Calculated properties

## RaBaSe₂ (space group R-3m)
hybrid DFT (HSE06) results
remark: without LO-TO splitting
highest phonon wavenumber at q = 0 (without LO–TO splitting): 134 cm-1

## InS (space group Pnnm)
DD-r²SCANH results
remark: doubtful: the result may owe much to the strain of another method's geometry
calculated band gap: 2.46 eV
expt.: band gap = 1.9 eV (single crystal, 300 K, optical measurements)

## TiWIr6 (space group P4/mmm)
WC results
remark: doubtful: it includes the strain energy of another functional's geometry
enthalpy of formation: -0.56 eV per atom

## MoGeC2 (space group P3m1)
DFT (PBEsol) results
bulk modulus: 206 GPa

## PbSiO₄ (space group P2/c)
DFT (PBEsol) results
volume per atom: 10.5 Å3/atom

## K2AuSb (space group Cmcm)
DFT (PBEsol) results
θ_D from the mean sound velocity: 137.2 K

## BeZnSi₂Sb₄ (space group I-4)
DFT (PBEsol) results
bulk modulus: 59 GPa

## CaSc₂ZrO₆ (space group R-3)
DFT (PBEsol) results
volume per atom: 13.2 Å3/atom

## Li3TaS3Te (space group R3m)
DFT (PBEsol) results
remark: without LO-TO splitting
highest phonon wavenumber at q = 0 (without LO–TO splitting): 451 cm-1

## TiRhAl₂ (space group P-6m2)
DFT (LDA) results
bulk modulus: 145 GPa

## Ta₂TiN₃ (space group P-62c)
PET-OMat-S (machine-learned potential) results
lowest optical-branch frequency at the BZ center (negative for an imaginary mode): 156.3 cm-1

## In₅GaS₈ (space group I-4), at a pressure of 4 GPa
DFT (PBEsol) results
volume per atom: 19.9 Å3/atom

## AuAg4 (space group I4/m), at 2.5 GPa
DFT (r2SCAN) results
volume per atom: 17.0 Å3/atom

## MgBeSe₂ (space group I-42d)
DFT (r2SCAN) results
directional harmonic mean hole mass ⟨1/m_h*⟩⁻¹: 0.573 mₑ
polycrystalline shear modulus in the Voigt-Reuss-Hill approximation: 30.24 GPa
modulus of elasticity (Hill average): 78.30 GPa
elastic constant C11: 97.49 GPa
elastic constant C12: 48.78 GPa

## Zn₇Rh (space group Fm-3m)
HSE12s+SOC results
calculated band gap: 0.00 eV

## CeSnO₄ (space group P4/mmm), (001) biaxial strain, ε = -3%
SevenNet-l3i5 (machine-learned potential) results
volume per atom: 12.1 Å3/atom

## K₂CuIrH₆ (space group P-3m1), (0001) biaxial strain, ε = -0.5%
PBEsol+SOC results
calculated smallest valence-to-conduction band gap at the same k-point: 1.723 eV

## Cs₂SnCl₂I₂ (space group I4/mmm), (100) biaxial strain, ε = -0.8%
DFT (r2SCAN) results
lowest optical-branch frequency at the BZ center (negative for an imaginary mode): -69.11 cm-1

## Zr₃Ti₃Ge₂Si (space group P-62m)
rMS-RPBEl results
enthalpy of formation: -0.83 eV per atom

## BaPbSO₆ (space group P312)
HISS+SOC results
calculated smallest valence-to-conduction band gap at the same k-point: 4.248 eV
polycrystalline shear modulus in the Voigt-Reuss-Hill approximation: 43.24 GPa
modulus of elasticity (Hill average): 114.8 GPa
elastic constant C11: 233.0 GPa
elastic constant C12: 135.7 GPa
elastic constant C13: 53.36 GPa

## HfTiW₄ (space group F-43m)
SCAN results
DOS within ~0.4 eV of E_F: 0.469 states/eV per atom

## PdTaNbS4Se2 (space group Cm)
rVV10 results
volume per atom: 20.9 Å3/atom

## LaZnGa (space group P4/nmm)
hybrid DFT (HSE06) results
remark: without LO-TO splitting
highest phonon wavenumber at q = 0 (without LO–TO splitting): 181 cm-1

## AsPO₂F₆ (space group P-1), at a pressure of 4 GPa
HSE06+D3(BJ) results
calculated band gap: 7.54 eV

## Cs₂NaAsBr₆ (space group Fm-3m), with the lattice vectors of Cs₂NaInBr₆
hybrid DFT (HSE06) results
calculated band gap: 3.22 eV

## PtPbSeTe (space group Pmn21)
rVV10 results
remark: without LO-TO splitting
highest phonon wavenumber at q = 0 (without LO–TO splitting): 201 cm-1

## Ba₂ScO₃F (space group P4/nmm), -2.4% strain applied along the [001] axis
HSEsol results
volume per atom: 16.0 Å3/atom

## LiN3 (space group C2/m)
DFT (PBEsol) results
volume per atom: 10.6 Å3/atom

## Ti₂RuCu (space group Fm-3m)
r²SCAN+rVV10 results
calculated band gap: 0.00 eV

## In2Te (space group C2/m), -4.5% biaxial strain in the (001) plane, other dimensions held
DFT (r2SCAN) results
remark: without LO-TO splitting
highest phonon wavenumber at q = 0 (without LO–TO splitting): 143 cm-1

## SrRu₂GeAs (space group I4mm), (001) biaxial strain, ε = +3%
DFT (r2SCAN) results
volume per atom: 19.9 Å3/atom

## Ru₄GeSi (space group P4/mmm)
PET-OMat-S (machine-learned potential) results
enthalpy of formation: 0.08 eV per atom